Computed values

MgBe2Cl6 [No. 43] | a hybrid's calculation of manganese's light (HSE06 ΔSCF on r2SCAN+U's structure, scaled to measurement) | E_em(Mn²⁺): 1.96 eV
Cu8HgCd15In7BS32 [P1] | r2SCANh | enthalpy of formation: -0.7 eV atom⁻¹
NbRe [Pm-3m] | r²SCAN | magnetic moment: 0.0 μB/atom
WRe2N [P3m1] | r²SCAN | enthalpy of formation: -0.2 eV atom⁻¹
KWO3 [No. 201] | r2SCAN+rVV10 | ρ: 6.42 g/cm³ | decomposition energy (negative if stable): 97 meV/atom | cohesive energy: 5.87 eV atom⁻¹
AcOF (0001) [No. 166] | r²SCAN | VBM depth below vacuum: 5.4 eV
B20 RuSi | r2SCAN+rVV10 | magnetic moment: 0.0 μB/atom
Y2Mo3N6 [P63/mcm] | r²SCAN | bulk elastic modulus: 245 GPa
Tl8Al4Si2Te3Se11 (001) [No. 1] | band alignment in G0W0 (on r2SCAN's bands) | IP (G0W0): 5.46 eV | electron affinity χ of the lowest-energy surface from G_0W_0: 3.84 eV
LaMgNF2 [No. 123] | r²SCAN | V/N: 13 Å3/atom
Li3Ga7N8 [No. 26] | r²SCAN | G: 93 GPa | elastic modulus: 225 GPa
Mn6TiO8 [Fm-3m] | HSE | calculated band-gap energy: 3.4 eV
CuNiVO4 (010) [No. 63], on: cation | r2SCAN+U | E_ad of CO on a metal(loid) cation: -0.90 eV | E_ad of H2O on a metal(loid) cation: -0.98 eV | adsorption energy difference (CO minus H2O) at a metal or metalloid cation site: 0.08 eV
Mn4VN5 [No. 139] | r²SCAN | magnetic moment: 0.0 μB/atom
BaMg(CO3)2 [No. 167] | DD-r2SCANH with spin-orbit coupling | calculated band-gap energy: 8.6 eV
MnRhZnSn [I-4m2] | r²SCAN (remark: the magnetic order is undecided) | magnetic moment: 1.0 μB/atom
Cu11O12 [No. 12] | r2SCANh (remark: the magnetic order is undecided) | maximum local moment m_max: 0.67 μ_B | volume magnetization μ_0M: 0.00 T
SrSiO2(OH)2 [No. 43] | a search for surface states (r2SCAN) (remark: a learned potential puts a cut that couldn't be used 0.06 J/m² lower) | calculated energy range of the band gap covered by surface states: 0.65 eV | calculated energy by which filled surface states extend into the bandgap: 0.33 eV | calculated energy depth to which empty surface states extend into the bandgap: 0.31 eV
TlCoTe2 (0001) [No. 164] | RPA, on RPBE's structures | OH adsorption energy E_ads calculated within the random-phase approximation (RPA): 0.33 eV
SrZr(BO3)2 (0001) [No. 148] | r²SCAN | specific surface energy: 0.9 J/m²
Ag2ZnSiO4 [No. 7] | r²SCAN (remark: no self-trapped carrier was found) | E_ST (electron): 0.00 eV
ScZrFeAl3 [No. 160] | r²SCAN | ρ: 4.43 g/cm³ | decomposition energy (negative if stable): 18 meV/atom | cohesive energy: 4.67 eV atom⁻¹ | N(E_F): 0.60 per eV per atom
AgZn2GaO4 [I-42m] | HSE | magnetic moment: 0.0 μB/atom
Pt7Ge [I4mm] | r²SCAN | V/N: 16 Å3/atom